With r2SCAN meta-GGA, we obtain for tetragonal NiAu3 (I4/mmm, #139) a cell parameter a of 4.009 Å, a c lattice constant of 7.878 Å, a density of 17.04 g/cm³ and an average distance from each atom to its closest neighbor of 2.810 Å.

Calculations on monoclinic BaHfSb2O8 (C2/m, #12) (with the lattice vectors of BaHfAs2O8) with mBEEF (remark: doubtful) yield a hole effective mass m_h* harmonically averaged over directions of 2.716 m_e.

Calculations on monoclinic magnesium metagermanate (P21/m, #11) with rSCAN (remark: doubtful: it includes the strain energy of another functional's geometry) yield a ΔH_f of -2.30 eV atom⁻¹. As measured, MgGeO3 (phase not stated) has a formation enthalpy of -1208.3 kJ/mol (298 K).

With HSE06 hybrid DFT, we obtain for monoclinic Na2H2Te (C2/c, #15) a cell volume per atom of 20.1 Å³ per atom.

With r2SCAN meta-GGA, we obtain for orthorhombic ScMnS3 (Pnma, #62) a density of 3.604 g/cm³, an average distance from each atom to its closest neighbor of 2.413 Å, a cell parameter a of 6.639 Å, a cell length b of 8.999 Å, a c lattice constant of 6.048 Å and a first-shell ⟨d⟩ at the S site of 2.520 Å.

With PET-OMat-S (machine-learned potential), we obtain for MgMn6Se5Te2 (R3m) a lowest zone-center optical phonon frequency (negative if imaginary) of 19.27 cm-1.

With DFT (PBEsol), we obtain for orthorhombic CsCrS2 (Immm, #71) a computed energy band gap of 0.00 eV.

Calculations on monoclinic KTlIn2Cl4 (P2/m, #10) with r2SCAN meta-GGA yield an incompressibility of 21 GPa.

With r2SCAN+D3(BJ), we obtain for rhombohedral S (R-3) (at 1.5 GPa) (remark: without LO-TO splitting) an ω_max(Γ) of 474 cm-1. In the lab, S (R-3) at ambient pressure shows a highest zone-centre phonon of 471 cm⁻¹ (183 K, Raman).

Calculations on tetragonal CdTaNi2 (P4/mmm, #123) with HSEsol (remark: without LO-TO splitting) yield an ω_max(Γ) of 237 cm-1.

With DFT (PBEsol), we obtain for rhombohedral Ag3Cu2NiSn2 (R3m, #160) (at 8 GPa) a cell volume per atom of 15.0 Å³ per atom.

With r2SCAN+rVV10, we obtain for C2H12Ga2N2 (P21/c) (at 4 GPa) (remark: doubtful) a hole effective mass m_h* harmonically averaged over directions of 1.720 m_e.

With TPSS, we obtain for Nb5Mn (P4/mmm) (-1% uniaxial strain along [100]) a computed energy band gap of 0.00 eV.

Calculations on TaCu (Pm-3m) with mBEEF (remark: doubtful) yield an avg. Fermi velocity v_F of 3.698 10⁵ m/s.

With SevenNet-l3i5 (machine-learned potential), we obtain for rhombohedral Sr4HgPb2 (R-3m, #166) (remark: without LO-TO splitting) an ω_max(Γ) of 98 cm-1.

With MS-PBEl, we obtain for rhombohedral Mo2V2C3 (R3m, #160) (at 4 GPa) a density of states N(E) averaged over approximately E_F ± 0.2 eV of 0.564 states/eV per atom.

With DFT (PBEsol), we obtain for hexagonal Au9InSn2 (P-6m2, #187) (biaxially strained by -3% in the (0001) plane) a cell volume per atom of 19.8 Å³ per atom.

With r2SCAN meta-GGA, we obtain for trigonal InGa3As3Sb (P3m1, #156) a cell volume per atom of 25.7 Å³ per atom.

Calculations on rhombohedral Y5SeP4 (R-3m, #166) with DFT (PBEsol) yield a density of states N(E) averaged over approximately E_F ± 0.2 eV of 0.191 states/eV per atom.

With r2SCAN+SOC, we obtain for trigonal Ti6PdSn (P3, #143) a computed energy band gap of 0.00 eV.

Calculations on TiRuNi2Si5 (P3m1) with r2SCAN meta-GGA yield a ΔH_f of -0.44 eV atom⁻¹.

Calculations on hexagonal Ti2S (P63/mmc, #194) (with the lattice vectors of Ti2Se) with HSE06 hybrid DFT yield a density of states N(E) averaged over approximately E_F ± 0.2 eV of 0.518 states/eV per atom, a Voigt–Reuss–Hill shear modulus of 53.82 GPa, a Young's modulus (Voigt–Reuss–Hill average) of 136.7 GPa, an elastic modulus C11 of 143.2 GPa, an elastic modulus C12 of 91.36 GPa and an elastic modulus C13 of 45.80 GPa.

With MS-PBEl, we obtain for cubic Cu7Cd (Fm-3m, #225) (uniaxially strained by -0.75% along [001]) a density of states N(E) averaged over approximately E_F ± 0.2 eV of 0.312 states/eV per atom.

With r2SCAN meta-GGA, we obtain for orthorhombic TaPt2Pd (Pmmn, #59) (biaxially strained by -1.6% in the (001) plane) a cell parameter a of 4.503 Å, a cell length b of 5.471 Å, a c lattice constant of 4.940 Å, a density of 18.49 g/cm³, an average distance from each atom to its closest neighbor of 2.732 Å and a shortest Ta nearest-neighbour distance of 2.736 Å.